First-principles data

Compound, Symmetry, experimental value, Theory, Remark, Volume [Å³ per atom]
Sb2SeTe2, "R3m, #160", "Sb2SeTe2 (R-3m): volume = 30.32 Å³/atom (302 K, diffraction)", PET-OMAD-S+D3(BJ) (machine-learned potential), -, 27.8
Ir2PdNi3Si3, "Amm2, #38", -, DFT (r2SCAN), -, 12.3
BaSrTiNbO6, Pmmm, -, DFT (PBEsol), -, 12.7
ZrCl4, P2/c, volume = 27.82 Å³/atom (diffraction), r2SCAN+D3(BJ), doubtful, 27.3
NiRhCuAl, "Pmm2, #25", -, MACE-MPA-0 (machine-learned potential), -, 12.7
In2GaAs3, "P3m1, #156", -, MACE-MPA-0 (machine-learned potential), -, 27.8
AgAl, "R-3m, #166", -, PET-OMAD-S (machine-learned potential), -, 16.1
lead bromide, "R-3m, #166", PbBr2 (Pnma): volume = 30.32 Å³/atom (diffraction), rev-vdW-DF2, -, 35.8
Ta2NbSi9C12, "P31m, #157", -, GFN1-xTB (tight binding), -, 11.9
HfVSi4, "Amm2, #38", -, DFT (PBE), -, 14.8
wurtzite cadmium telluride, -, CdTe (F-43m): volume = 34.01 Å³/atom (diffraction), bond-order (force field), -, 34.1
Ti3NbC4, Pm-3m, -, DFT (PBEsol), -, 10.2
ScInAl4N6, "Cm, #8", -, DFT (LDA), -, 11.5
CdAsP, "I212121, #24", -, DFT (PBEsol), -, 23.1
CaB2C2, "I4/mcm, #140", -, optB88-vdW, -, 10.5
MoWN2, "P-6m2, #187", -, PET-MAD-S 1.6 (machine-learned potential), -, 10.1